With HSE06+D3, we obtain for cubic CS₂ (carbon disulfide) (Pa-3) a calculated minimum direct band gap of 4.496 eV.

Calculations on cubic HfFeIrIn (F-43m) (+2.4% biaxial strain in the (110) plane) with HSE06 (remark: doubtful) yield a calculated minimum direct band gap of 0.531 eV.

With HSE06+D3(BJ), we obtain for triclinic PTeS₂ (P1) a calculated minimum direct band gap of 1.572 eV.

With HSE06, we obtain for rhombohedral RbLi₂SbBr₆ (R-3) (-0.8% biaxial strain in the (0001) plane) a calculated minimum direct band gap of 3.768 eV, an energy difference ΔE with respect to the unstrained lattice of 0.457 meV per atom and a direction-averaged in-plane stress σip (positive for tension) of -0.267 GPa.

With SCAN, we obtain for trigonal Ba₂MgH₆ (P-3m1) a calculated minimum direct band gap of 3.551 eV.

With HSE06@PBE, we obtain for calcite-type gallium borate (-0.8% uniaxial strain along [0001]) a calculated minimum direct band gap of 6.096 eV.

Calculations on Na2ScO6Br (R-3) with MS2 yield a calculated minimum direct band gap of 1.544 eV.

Calculations on cubic Cs₂RuZnC₆N₆ (Fm-3m) with TASK yield a calculated minimum direct band gap of 5.671 eV.

Calculations on ScIn2AlN4 (R3m) (+2% biaxial strain in the (0001) plane, other dimensions held) with HSE06 yield a calculated minimum direct band gap of 2.617 eV.

With DD-RSH-CAM, we obtain for rhombohedral ordered Sc₀.₅In₀.₅N (R-3m) (+0.8% biaxial strain in the (0001) plane) a calculated minimum direct band gap of 3.368 eV.

With GLLB-SC, we obtain for 3R-ScCuO₂ a calculated minimum direct band gap of 4.882 eV. As measured, it has an optical gap of 3.88 eV (3-layer polytype, powder, UV-vis absorption spectra).

With AM05, we obtain for BeTe (F-43m) a calculated minimum direct band gap of 3.660 eV. Measurements on BeTe (F-43m) find a smallest direct gap of 4.1 eV (298 K).

Calculations on InPOTeSe2 (P1) with DD-RSH-CAM yield a calculated minimum direct band gap of 2.832 eV.

Calculations on YGaOSe2 (P4/nmm) (on the lattice of YInOSe2) with HISS+SOC yield a calculated minimum direct band gap of 1.860 eV.

With evGW0@PBEsol, we obtain for orthorhombic HfO₂ (hafnia) (Pmn2₁) (+3.38% shear strain between [100] and [010]) a calculated minimum direct band gap of 6.105 eV. In experiments on unstrained HfO2 (monoclinic, P21/c), the smallest direct gap is 5.61 eV (powder, 300 K, diffuse reflectance).

With r2SCAN, we obtain for orthorhombic ZrV₂O₄ (Imma) (on the lattice of TiV2O4) a calculated minimum direct band gap of 0.945 eV.